Computed values

KLaSn<sub>2</sub>O<sub>6</sub> (P4/mmm, tetragonal) / SevenNet-l3i5 (machine-learned potential) / lowest Γ-point phonon frequency excluding acoustic modes (imaginary reported as negative) 38.69 cm⁻¹
GaAl<sub>5</sub>PAs<sub>5</sub> (Cm, monoclinic) / GFN1-xTB (tight binding) / lowest Γ-point phonon frequency excluding acoustic modes (imaginary reported as negative) 47.61 cm⁻¹
2H-indium monoarsenide, (0001) biaxial strain, ε = +1% / GFN1-xTB (tight binding) / lowest Γ-point phonon frequency excluding acoustic modes (imaginary reported as negative) 17.45 cm⁻¹
NbSi (Cmmm) / PET-OMat-S (machine-learned potential) / lowest Γ-point phonon frequency excluding acoustic modes (imaginary reported as negative) -90.94 cm⁻¹
CuNbO<sub>3</sub> (Cmcm, orthorhombic) / MACE-MPA-0 (machine-learned potential) / lowest Γ-point phonon frequency excluding acoustic modes (imaginary reported as negative) -168.7 cm⁻¹
GaAlN<sub>2</sub> (P3m1, trigonal) / SevenNet-0 (machine-learned potential) / lowest Γ-point phonon frequency excluding acoustic modes (imaginary reported as negative) 179.9 cm⁻¹
A-type yttrium(III) oxide / MACE-MPA-0 (machine-learned potential) / lowest Γ-point phonon frequency excluding acoustic modes (imaginary reported as negative) 131.9 cm⁻¹
W3S5Se (Cm) / r²SCAN+D3(BJ)-ATM / lowest Γ-point phonon frequency excluding acoustic modes (imaginary reported as negative) 131.8 cm⁻¹
InGaO<sub>3</sub> (R-3, rhombohedral) / SevenNet-l3i5+D3(BJ) (machine-learned potential) / lowest Γ-point phonon frequency excluding acoustic modes (imaginary reported as negative) 130.7 cm⁻¹
fluorite-type CoSi2 (Fm-3m), -2% biaxial strain in the (001) plane / SevenNet-0 (machine-learned potential) / lowest Γ-point phonon frequency excluding acoustic modes (imaginary reported as negative) 201.4 cm⁻¹
LiLaCdAs<sub>2</sub> (Pmmm, orthorhombic) / PBEsol / lowest Γ-point phonon frequency excluding acoustic modes (imaginary reported as negative) 38.11 cm⁻¹
Se (P3121) / PBE+D3(BJ) / lowest Γ-point phonon frequency excluding acoustic modes (imaginary reported as negative) 125.4 cm⁻¹
δ-titanium(II) hydride / PBEsol / lowest Γ-point phonon frequency excluding acoustic modes (imaginary reported as negative) 1168 cm⁻¹
hafnium germanate (P-42<sub>1</sub>m, tetragonal) / PBE / lowest Γ-point phonon frequency excluding acoustic modes (imaginary reported as negative) 94.86 cm⁻¹ / relative permittivity ε<sub>r</sub> (electronic contribution, averaged over directions) 4.731 / long-wavelength refractive index n<sub>∞</sub> averaged over polarisation directions 2.175 / extraordinary minus ordinary refractive index 0.123
S (P3221) / PBE+D3(BJ) / lowest Γ-point phonon frequency excluding acoustic modes (imaginary reported as negative) 126.6 cm⁻¹ / relative permittivity ε<sub>r</sub> (electronic contribution, averaged over directions) 5.973 / long-wavelength refractive index n<sub>∞</sub> averaged over polarisation directions 2.444 / extraordinary minus ordinary refractive index 0.840 [lab value: S (amorphous): refractive index 1.998 (at 589 nm, 298 K); S (α, orthorhombic, Fddd): size of the birefringence 0.288 (at 589 nm)]
Fe<sub>2</sub>CoPdNi<sub>4</sub> (Pmmm, orthorhombic) / EAM (force field) / lowest Γ-point phonon frequency excluding acoustic modes (imaginary reported as negative) 123.3 cm⁻¹
Al5As2Sb3 (I-4m2) / PBEsol / lowest Γ-point phonon frequency excluding acoustic modes (imaginary reported as negative) 52.70 cm⁻¹
CaBaSn<sub>2</sub>O<sub>6</sub> (P4/mmm, tetragonal) / SevenNet-l3i5+D3(BJ) (machine-learned potential) / lowest Γ-point phonon frequency excluding acoustic modes (imaginary reported as negative) -122.1 cm⁻¹
In<sub>3</sub>GaAs<sub>4</sub> (R3m, rhombohedral), +1.6% biaxial strain parallel to (0001), zero out-of-plane strain / r2SCAN / lowest Γ-point phonon frequency excluding acoustic modes (imaginary reported as negative) 38.45 cm⁻¹
BaPbHf<sub>2</sub>O<sub>6</sub> (Amm2, orthorhombic) / SevenNet-0 (machine-learned potential) / lowest Γ-point phonon frequency excluding acoustic modes (imaginary reported as negative) 29.71 cm⁻¹
SiGe (P3m1, trigonal), (0001) biaxial strain, ε = +1.6% / PBEsol / lowest Γ-point phonon frequency excluding acoustic modes (imaginary reported as negative) 53.36 cm⁻¹
Ca<sub>2</sub>SnSb (Amm2, orthorhombic) / PET-OMAD-S (machine-learned potential) / lowest Γ-point phonon frequency excluding acoustic modes (imaginary reported as negative) 40.28 cm⁻¹
HfZr<sub>3</sub>S<sub>8</sub> (P-43m, cubic) / PBEsol / lowest Γ-point phonon frequency excluding acoustic modes (imaginary reported as negative) 23.43 cm⁻¹ / extraordinary minus ordinary refractive index 0.000
vacancy-ordered double perovskite rubidium hexachlorostannate(IV) / r2SCAN / lowest Γ-point phonon frequency excluding acoustic modes (imaginary reported as negative) 28.82 cm⁻¹ / relative permittivity ε<sub>r</sub> (electronic contribution, averaged over directions) 2.737 / long-wavelength refractive index n<sub>∞</sub> averaged over polarisation directions 1.654 / extraordinary minus ordinary refractive index 0.000 [lab value: refractive index 1.665 (powder, at 589 nm, grain immersion in white light)]
WN2 (P-6m2), +1% uniaxial strain along [1-100] / PBEsol / lowest Γ-point phonon frequency excluding acoustic modes (imaginary reported as negative) 557.0 cm⁻¹ / relative permittivity ε<sub>r</sub> (electronic contribution, averaged over directions) 13.68 / long-wavelength refractive index n<sub>∞</sub> averaged over polarisation directions 3.699
C15 TaV<sub>2</sub> / MACE-MPA-0 (machine-learned potential) / lowest Γ-point phonon frequency excluding acoustic modes (imaginary reported as negative) 130.9 cm⁻¹
titanium monosilicide (Cmmm, orthorhombic) / optB86b-vdW / lowest Γ-point phonon frequency excluding acoustic modes (imaginary reported as negative) 132.2 cm⁻¹
Pb<sub>3</sub>Ti<sub>2</sub>SnO<sub>9</sub> (Cm, monoclinic) / MACE-MPA-0 (machine-learned potential) / lowest Γ-point phonon frequency excluding acoustic modes (imaginary reported as negative) 40.43 cm⁻¹
TaNb<sub>4</sub>CN<sub>4</sub> (P3m1, trigonal) / PET-OMAD-S (machine-learned potential) / lowest Γ-point phonon frequency excluding acoustic modes (imaginary reported as negative) 87.18 cm⁻¹
wurtzite zinc monoselenide / LDA / lowest Γ-point phonon frequency excluding acoustic modes (imaginary reported as negative) 55.11 cm⁻¹ / relative permittivity ε<sub>r</sub> (electronic contribution, averaged over directions) 7.311 [lab value: ZnSe (zincblende, F-43m): electronic permittivity 6.1]
cubic cadmium(II) telluride, (001) biaxial strain, ε = +1.5% / Stillinger-Weber (force field) / lowest Γ-point phonon frequency excluding acoustic modes (imaginary reported as negative) 166.8 cm⁻¹
NaLiNb<sub>2</sub>O<sub>6</sub> (R3, rhombohedral), under 6 GPa / PBEsol / lowest Γ-point phonon frequency excluding acoustic modes (imaginary reported as negative) 133.4 cm⁻¹ / relative permittivity ε<sub>r</sub> (electronic contribution, averaged over directions) 5.506 / long-wavelength refractive index n<sub>∞</sub> averaged over polarisation directions 2.347 / extraordinary minus ordinary refractive index -0.035